Within DFT (PBEsol), face-centered cubic Li is found to have a density of states within about 0.2 eV of the Fermi level of 0.497 states/eV per atom, a mean Fermi velocity of 7.949 10⁵ m/s, a Drude plasma energy (mean over directions) of 6.644 eV and a resistivity times mean free path, ρλ (mean over directions) of 9.369 10⁻¹⁶ Ω m². As measured, Li (Im-3m) has a plasma energy of 6.4 eV (by fitting optical data).
Within DFT (PBEsol), cubic LiGa₂Sn (Fm3̄m, No. 225) (at the lattice parameters of LiAg₂Sn) (remark: doubtful) is found to have a density of states within about 0.2 eV of the Fermi level of 0.501 states/eV per atom and a mean Fermi velocity of 9.482 10⁵ m/s.
AlB2-type ZrB₂ was studied in DFT (PBEsol), where its density of states within about 0.2 eV of the Fermi level equals 0.103 states/eV per atom, its shear modulus (Hill average) equals 242.8 GPa, its Young's modulus (Hill average) equals 550.5 GPa, its elastic constant C11 equals 585.8 GPa, its elastic constant C12 equals 58.06 GPa and its elastic constant C13 equals 129.5 GPa. When it is measured, the shear modulus is 221.2 GPa, the Young's modulus is 490 GPa (hexagonal, 293 K), the C11 is 567.8 GPa (single crystal, 300 K), the C12 is 56.9 GPa (single crystal, 300 K) and the C13 is 120.5 GPa (single crystal, 300 K).
ZrS (P4/nmm) (+6.75% shear strain between [100] and [001]) was studied in GFN1-xTB (tight binding) (remark: doubtful: the cells may differ in a second way, such as a distortion that only some of them made, so their differences needn't come from the stated change), where its density of states within about 0.2 eV of the Fermi level equals 2.595 states/eV per atom, its mean Fermi velocity equals 0.756 10⁵ m/s, its energy relative to the unstrained cell equals -25.01 meV/atom and its shear stress equals -1.666 GPa.